formula, space group, system, theory, remark, result, experiment
NbPd3, Fmmm, -, rev-vdW-DF2, -, volume 15.4 Å3/atom, NbPd3 (I4/mmm): volume 15.01 Å³/atom (diffraction)
Ag1 Cu1 Sc2 Se4, I-42m, uniaxial strain ε = +1.5% along [001], AM05, -, volume 25.3 Å3/atom, -
cubic Cs2NaAlF6, -, (001) plane strained biaxially by -2%, HSE06 hybrid DFT, -, mass density 4.413 g cm⁻³; mean nearest-neighbour distance 2.132 Å; d_min(Al–first shell) 1.832 Å; longest Al–X distance (X = first-shell neighbor) 1.836 Å; strain component in the direction normal to (001) 3.338 %, -
Au1 Ba2 I1 O2, R-3m, -, DFT (PBEsol), without LO-TO splitting, ω_max(Γ) 585 cm-1, -
Al2 As1 B1 P2, I-4m2, (001) plane strained biaxially by -1.6%, r2SCAN meta-GGA, -, volume 17.7 Å3/atom, -
Au1 In1 Zr1, P-6m2, -, r2SCAN+SOC, doubtful: the cell's symmetry or starting geometry may have kept it from a lower structure, ΔH_f -0.51 eV per atom, -
Pt2 S2 Se4 Ti1, Cm, -, r2SCAN+D3(BJ), -, hole eff. mass (directional harmonic avg.) 0.614 m₀, -
Pr1 Rh1 Si1, P4/nmm, -, EV93, -, electronic DOS in a window of about ±0.2 eV centered on the Fermi energy 3.598 states/eV per atom; DOS spin polarization near E_F 82.74 %; maximum local spin moment 2.046 μB, -
Ba2 Ga3 Sr1, P-1, -, DFT (PBEsol), -, Voigt–Reuss–Hill shear modulus 10.58 GPa; E_VRH 27.19 GPa; max. Γ phonon freq. (computed cell) 223.7 cm-1; alloy formation enthalpy from the R-3m parent compounds BaGa and SrGa 0.556 meV atom⁻¹; Poisson's ratio (Voigt–Reuss–Hill average) 0.285; polycrystalline longitudinal elastic wave velocity v_l 2.819 km s⁻¹, -
wurtzite CdO, P63mc, -, DFT (PBEsol), -, minimum optical phonon frequency ω_min at the Γ point (imaginary modes negative) 54.72 cm-1; Tr(κ_L)/3 at room temperature 13.92 W/m·K; κ_L perpendicular to c at room temperature 12.25 W/m·K; lattice thermal conductivity in the c direction at room temperature 17.25 W/m·K; average lattice thermal conductivity of the isotopically pure crystal at room temperature 14.43 W/m·K, -
Al2Sn4O11, P-1, -, SevenNet-l3i5+D3(BJ) (machine-learned potential), without LO-TO splitting, ω_max(Γ) 999 cm-1, -
Al2 La1 Si1 Zn1, Fmm2, -, optB88-vdW, -, electronic DOS in a window of about ±0.4 eV centered on the Fermi energy 0.466 states/eV per atom, -
Ba1 Cu2 P2, I4/mmm, -, MACE-MPA-0 (machine-learned potential), without LO-TO splitting, ω_max(Γ) 237 cm-1, -
double perovskite NaLa2TaO6, -, -2.4% biaxial (010) strain at constant perpendicular cell length, r2SCAN meta-GGA, -, energy difference ΔE with respect to the unstrained lattice 13.54 meV atom⁻¹; average in-plane stress (σ_xx + σ_yy)/2 (tensile > 0) -6.981 GPa, -
AgCuZnSnTe4, I-4, -, HISS, -, calculated electronic band gap 0.69 eV, -
Cd1 Hg1 S4 Zn2, R3m, -, r2SCAN meta-GGA, -, hole eff. mass (directional harmonic avg.) 0.396 m₀, -
Al2 La2 S3 Se1, Pm, -, DFT (PBEsol), -, ΔH_f -1.47 eV per atom, -
Ba1 F5 Zn1, C2/c, -, r2SCAN meta-GGA, -, minimum optical phonon frequency ω_min at the Γ point (imaginary modes negative) -25.13 cm-1, -
Ba1 Mg1 P2 Sr1, Cm, -, DFT-LDA, -, volume 27.3 Å3/atom, -
Ba1 Cu2 Se2 Si1 Te2, C2, -, HSE06 hybrid DFT, -, minimum optical phonon frequency ω_min at the Γ point (imaginary modes negative) 38.19 cm-1, -
As1 Hg2 P1 Sr2, P-6m2, -, PET-OMat-S (machine-learned potential), -, minimum optical phonon frequency ω_min at the Γ point (imaginary modes negative) 34.46 cm-1, -
MgHfNi4, F-43m, -, HSE06 hybrid DFT, -, ΔH_f -0.31 eV per atom, -
C1 N1 V1 Zr2, C2, -, DFT (PBEsol), -, K_0 220 GPa, -
Ba1 Hf1 O8 Sb2, P-3m1, -, SevenNet-0 (machine-learned potential), -, Voigt–Reuss–Hill shear modulus 18.38 GPa; E_VRH 49.09 GPa; single-crystal elastic constant C11 102.7 GPa; single-crystal elastic constant C12 67.66 GPa; single-crystal elastic constant C13 19.79 GPa; single-crystal elastic constant C33 63.21 GPa, -
rock salt BaO, -, -, HSE06+BSE, -, real part of the complex refractive index at 589 nm with excitonic effects 2.156, "refractive index 1.98 (at 589 nm, made by fusion)"
Na2 Pb1 Sb2, Ibam, -, DFT (PBEsol), without LO-TO splitting, ω_max(Γ) 199 cm-1, -
Pb2 S1 Se2 Sn1, P-3m1, (10-10) plane strained biaxially by -2%, optB86b-vdW, -, energy difference ΔE with respect to the unstrained lattice 5.889 meV atom⁻¹; average in-plane stress (σ_xx + σ_yy)/2 (tensile > 0) -1.721 GPa, -
Pd3 Si2 Zr1, P6/mmm, -, AM05, -, electronic DOS in a window of about ±0.2 eV centered on the Fermi energy 0.999 states/eV per atom, -
Ac1 K2 La1 Se4, P2/m, -, r2SCAN+SOC, -, ΔH_f -2.10 eV per atom, -
MgSe, R3m, +1.6% uniaxial strain along [1-100], MS-PBEl, -, calculated min. direct gap 3.396 eV, "unstrained MgSe (zincblende, F-43m): band gap 4.0 eV"
SrH2SnO2BrCl, Cm, -, r2SCAN meta-GGA, -, ΔH_f -1.74 eV per atom, -
Nb1 Rh5, Cmmm, (001) plane strained biaxially by -1.2%, r2SCAN meta-GGA, without LO-TO splitting, ω_max(Γ) 260 cm-1, -